* Ga5Al3N8 (P3m1): HSE06@PBE calculated smallest direct gap 3.826 eV
* marcasite-type RuAs2 (Pnnm), +1.5% uniaxial strain along [010], other dimensions held: r2SCAN meta-GGA calculated smallest direct gap 0.937 eV
* CaMgRb2F6 (Fm-3m), +0.5% uniaxial strain along [001]: PET-OMat-S (machine-learned potential) volume 16 Å³/atom
* VCoSi (Pnma), +0.5% biaxial strain in the (001) plane: DFT (PBE) lattice constant a 5.987 Å, lattice constant b 3.570 Å, lattice constant c 6.800 Å, density 6.305 g/cm³, mean distance to the nearest neighbour 2.337 Å, shortest distance from Co to its first shell of neighbours 2.247 Å; vs experimental value: VCoSi (Pnma): a = 5.941 Å (powder, Guinier X-ray diffraction, on the paper's own axes)
* TaVSe5 (I4mm): DFT (PBEsol) volume 36 Å³/atom
* MgGaAlO4 (Imma), -2% biaxial strain in the (001) plane: DFT (PBE) (remark: doubtful) hole mass (harmonic mean over directions) 1.964 m_e
* diamond cubic silicon: DFT (PBE) volume 20 Å³/atom; vs experimental value: volume = 20.02 Å³/atom (298 K, diffraction)
* Pb2NbZrO6 (P4/mmm): revTPSS density of states within about 0.2 eV of the Fermi level 0.437 states/eV per atom
* HfZrNb2Si4 (Pmmm), at 9 GPa: DFT (PBEsol) lattice constant a 3.646 Å, lattice constant b 4.510 Å, lattice constant c 7.502 Å, density 7.643 g/cm³, mean distance to the nearest neighbour 2.595 Å, shortest distance from Si to its first shell of neighbours 2.573 Å
* MgCdSe2 (R3m): DFT (PBE) (remark: without LO-TO splitting) top optical phonon 268 cm-1
* BYNO (Fm-3m), +0.5% biaxial strain in the (111) plane: DFT (PBE) lattice constant a 8.524 Å, density 5.924 g/cm³, mean distance to the nearest neighbour 2.231 Å, shortest distance from Nb to its first shell of neighbours 2.011 Å, longest distance from Nb to its first shell of neighbours 2.011 Å, strain normal to the (111) plane -0.412 %; vs experimental value: unstrained Ba2YNbO6 (Fm-3m): a = 8.436 Å, density = 6.11 g/cm³
* germanium dioxide (Cc): HSE06@PBE calculated band gap 5.2 eV; vs experimental value: GeO2 (amorphous): optical gap = 5.63 eV
* In3GaN4 (P3m1): MACE-MPA-0 (machine-learned potential) energy relative to the Pm structure 16.90 meV/atom
* MgZn2O3 (C2/m), +1.5% biaxial strain in the (001) plane, other dimensions held: DFT (PBEsol) calculated band gap 1.4 eV; vs experimental value: MgZn2O3 (alloy, P63mc): band gap = 3.99 eV (film, optical transmission)
* Co3PtSi8 (Cmmm): SevenNet-l3i5 (machine-learned potential) volume 14 Å³/atom
* Fe2CoPt (P2/m), on the lattice of Fe2CoNi: DFT-LDA density of states within about 0.2 eV of the Fermi level 1.343 states/eV per atom, mean Fermi velocity 2.526 10⁵ m/s, spin polarisation near the Fermi level -26.67 %, largest spin moment on one atom 2.262 μB